Computed values

| compound | space group | system | theory | remark | result | experimental value |
|---|---|---|---|---|---|---|
| trigonal TaNbC | P3m1, trigonal | -1.2% [1$\bar{1}$00] uniaxial strain | PET-OMAD-S (machine-learned potential) | - | volume per atom 13.6 Å³/atom | - |
| Al2GaN3 | P3m1 | - | DFT (PBEsol) | - | isotropic shear modulus μ (Hill approximation) 114.3 GPa; Young's modulus (Voigt–Reuss–Hill average) 287.4 GPa; second-order elastic constant C$_{11}$ 366.9 GPa; second-order elastic constant C$_{12}$ 133.8 GPa; second-order elastic constant C$_{13}$ 100.9 GPa | - |
| chalcopyrite beryllium silicon nitride | I$\bar{4}$2d, tetragonal | +2.4% axial strain along [001] at fixed cross-section | DFT (r2SCAN) | - | energy relative to the unstrained structure 6.219 meV/atom; tension-positive uniaxial stress 10.07 GPa | - |
| cubic MgCu$_{3}$O$_{4}$ | P$\bar{4}$3m, cubic | at a pressure of 8 GPa | DFT (PBE) | - | net magnetization 0.31 μ_B/atom | - |
| orthorhombic Pb$_{3}$Si$_{5}$ | Amm2, orthorhombic | - | DFT (r2SCAN) | - | DOS near E$_{F}$ (about ±0.2 eV) 0.178 states/eV per atom | - |
| K2VNbO6 | Fm-3m | - | vdW-DF | doubtful: it includes the strain energy of another functional's geometry | E$_{form}$ -2.56 eV atom⁻¹ | - |
| rhombohedral Rb$_{2}$Sn$_{2}$O$_{3}$ | R$\bar{3}$m, rhombohedral | under biaxial strain of +1% in the (0001) plane | SevenNet-0 (machine-learned potential) | - | volume per atom 25.4 Å³/atom | unstrained Rb2Sn2O3 (R-3m): volume = 23.07 Å³/atom (diffraction) |
| Zn5S3SeTe | C2221 | - | PET-OMAD-S (machine-learned potential) | - | isotropic shear modulus μ (Hill approximation) 29.98 GPa; Young's modulus (Voigt–Reuss–Hill average) 78.21 GPa; maximum zone-centre phonon frequency ω$_{max}$ of the modelled cell 312.0 cm-1; energy difference ΔE with respect to the Imm2 ordered configuration -1.431 meV/atom | - |
| LiNbO3-type lithium tantalate | - | +0.8% [0001] uniaxial strain | HSE06@PBE | - | calculated direct band gap 5.706 eV | unstrained LiTaO3 (R3c): smallest direct gap = 4.9 eV (298 K) |
| Bi4Te3Se3 | - | sheet | RPBE | - | electron affinity 4.51 eV | - |
| tetragonal PbFI | P4/nmm, tetragonal | - | WC | doubtful: it relaxed to a cell whose proportions differ from the given one's by over 8% | directional harmonic mean hole mass ⟨1/m$_{h}$*⟩⁻¹ 0.831 mₑ | - |
| TiSnSe$_{4}$ | - | two-dimensional structure, +4% in-plane biaxial strain | DFT (PBE) | - | energy relative to the unstrained structure 24.65 meV/atom; average in-plane stress (tensile positive) 2.368 N/m | - |
| Sc2I3Br3 | R3 | - | hybrid DFT (HSE06) | - | calculated direct band gap 3.496 eV | - |
| trigonal GeTaCSn | P3m1, trigonal | - | DFT (PBEsol) | - | cell parameter a 3.314 angstrom; lattice parameter c 7.574 angstrom; calculated density 8.859 g/cm³; mean nearest-neighbour (NN) spacing 2.207 angstrom | - |
| orthorhombic W$_{3}$Hf$_{5}$Si$_{6}$Ge$_{2}$ | Pmm2, orthorhombic | - | DFT (PBEsol) | - | volume per atom 16.5 Å³/atom | - |
| tetragonal TiOF$_{2}$ (titanium oxyfluoride) | P4/mmm, tetragonal | - | DFT (PBEsol) | - | directional harmonic mean hole mass ⟨1/m$_{h}$*⟩⁻¹ 0.525 mₑ | - |
| tetragonal ordered Cd$_{0.5}$Hg$_{0.5}$I$_{2}$ | P$\bar{4}$m2, tetragonal | under biaxial strain of -2.25% in the (001) plane | HSE06@PBE | - | calculated direct band gap 2.420 eV | - |
| L10 NiZn | P4/mmm, tetragonal | - | DFT (PBEsol) | - | lowest zone-center optical phonon frequency (negative if imaginary) 244.2 cm-1 | - |
| monoclinic ordered Ge$_{0.5}$Si$_{0.5}$O$_{2}$ | P2$_{1}$, monoclinic | under biaxial strain of -1.5% in the (001) plane, other dimensions fixed | HSE06@PBE | - | calculated band gap E$_{g}$ 6.11 eV | - |
| NbW3Se5Te3 | Cm | - | PBE+D3(BJ) | - | shortest center-to-vertex distance in the Te coordination polyhedron 2.712 angstrom; distance from tellurium to the furthest atom in its first coordination sphere 2.722 angstrom | - |
| rhombohedral K$_{2}$NiSe$_{2}$O$_{6}$ | R$\bar{3}$m, rhombohedral | - | DFT (r2SCAN) | - | net magnetization 0.00 μ_B/atom | - |
| hcp copper | P6$_{3}$/mmc, hexagonal | - | PET-MAD-S 1.6 (machine-learned potential) | without LO-TO splitting | highest-frequency Γ mode without LO–TO splitting 256 cm-1 | - |
| LaMn4C | Amm2 | - | DFT (PBE) | - | largest local spin magnetic moment μ$_{spin}$ 2.720 Bohr magnetons | - |
| monoclinic ordered In$_{0.5}$Ga$_{1.5}$O$_{3}$ | Cm, monoclinic | under biaxial strain of -2.4% in the (100) plane, other dimensions fixed | DFT (PBEsol) | - | calculated band gap E$_{g}$ 1.71 eV | In0.5Ga1.5O3 (alloy, monoclinic beta-Ga2O3 type (dominant), C2/m): band gap = 4.55 eV (film) |